Calculated properties

Task: estimate the GFN1-xTB (tight binding) result for cubic indium mononitride (-2% biaxial strain in the (001) plane).
Answer: cell volume per atom 17.1 A^3/atom
When unstrained InN (P63mc) is measured, the volume is 15.39 Å³/atom (diffraction).

Q: What does r²SCAN give for CrMn2SO7 in P21, No. 4?
A: The largest local magnetic moment (spin contribution) is 4.520 μ_B.

Q: What does revPBE give for Hf3ZrO8 in P-43m?
A: The effective mass of electrons is 1.12 mₑ.

Q: What does SevenNet-0 (machine-learned potential) give for InAlZnO4 in R3m?
A: The cell volume per atom is 11.7 A^3/atom.